First-principles data

Formula & Symmetry & System & experimental value & Theory & Remark & Result \\
\hline
orthorhombic Ga2AlAs3 & Imm2, #44 & ε_[010] = -1.6%, uniaxial & - & GFN1-xTB (tight binding) & - & cell volume per atom 23 Å³ per atom \\
HfSn3S2Se6 & P3m1 & +1.6% biaxial strain in the (0001) plane & - & GW (G₀W₀@PBEsol) & - & theoretical E_g (direct) 1.467 eV \\
tetragonal Mn3Fe3GaGe & P4mm, #99 & ε_biax = +2.25% in the (001) plane, all other strains zero & - & DFT-PBE & doubtful & electronic density of states near the Fermi level (within about 0.2 eV) 0.842 states/eV per atom \\
full-Heusler MnRh2Ge & - & - & - & SevenNet-0 (machine-learned potential) & without LO-TO splitting & highest Γ-point phonon frequency 215 cm⁻¹ \\
hexagonal HfFeB & P-62m, #189 & - & - & DFT-PBE & doubtful: it includes the strain energy of another functional's geometry & heat of formation -0.6 eV per atom \\
HfTiNb2N4 & Pmm2 & - & - & PET-MAD-S 1.6 (machine-learned potential) & - & heat of formation -1.6 eV per atom \\
cubic RhAl2 & Fm-3m, #225 & in the PtAl2 lattice & - & DFT-PBEsol & - & lowest optical phonon frequency at Γ (imaginary shown as negative) 233.8 cm⁻¹ \\
tetragonal K5Fe2VO6 & I-42d, #122 & - & - & PBE+U & - & cell length a 8.660 Å; c 14.26 Å \\
BaAg2ZrTe4 & Cmm2 & +1% uniaxial strain along [010] & - & DFT-PBE & - & m_e* 0.52 m₀ \\
cubic Cr6Mn16Ge6Si & Fm-3m, #225 & - & - & DFT-PBE & - & cell volume per atom 13 Å³ per atom \\
monoclinic TiIrRu2Si4 & Pm, #6 & - & - & SevenNet-l3i5 (machine-learned potential) & - & heat of formation -0.6 eV per atom \\
ScAlO3 & C2/m & - & ScAlO3 (Pnma): volume 9.30 Å³/atom (293 K, diffraction) & rigid-ion Morse (force field) & - & cell volume per atom 10 Å³ per atom \\
Mg2HgSeTe2 & I-4m2 & - & - & DFT-PBEsol & without LO-TO splitting & highest Γ-point phonon frequency 272 cm⁻¹ \\
orthorhombic Ga3InP3Sb & Pmm2, #25 & - & - & DFT-r2SCAN & - & cell volume per atom 24 Å³ per atom \\
orthorhombic WMoGeSi3 & Amm2, #38 & - & - & WC & - & heat of formation -0.4 eV per atom \\
tetragonal Hf3ZrS8 & P-4m2, #115 & in the Hf3TiS8 lattice & - & vdW-DF-cx & - & directionally averaged hole effective mass (harmonic mean) 0.348 m₀ \\
trigonal Al4ZrC4 & P-3m1, #164 & ε_[1-100] = -2%, uniaxial & - & PET-MAD-S 1.6 (machine-learned potential) & - & strain energy E_s 4.639 meV/atom; uniaxial stress (+ tensile, − compressive) -6.272 GPa \\
Li2CuIn & Fm-3m & - & - & PET-OMat-S (machine-learned potential) & - & K_0 41 GPa \\
rhombohedral Ga3AlN4 & R-3m, #166 & - & - & MACE-MPA-0 (machine-learned potential) & - & lowest optical phonon frequency at Γ (imaginary shown as negative) 94.05 cm⁻¹ \\
trigonal In3PAs2 & P3m1, #156 & - & - & DFT-PBEsol & - & cell length a 4.255 Å; c 10.43 Å; volumetric mass density 5.333 g/cm³; average nearest-neighbor distance 2.590 Å \\
MgAs2TiS6 & R3 & - & - & DFT-r2SCAN & - & theoretical band gap E_g 1.2 eV \\
Cs2PtI6 & Fm-3m & - & optical gap 1.3 eV (powder, UV-vis-NIR with integrating sphere) & HSE06@PBE & - & theoretical E_g (direct) 1.303 eV \\
monoclinic NbWS4 & Cm, #8 & ε_[010] = -4.5%, uniaxial & - & GFN1-xTB (tight binding) & - & cell volume per atom 16 Å³ per atom \\
tetragonal MnPdNi6 & P4/mmm, #123 & - & - & PET-OMat-S (machine-learned potential) & - & heat of formation 0.0 eV per atom \\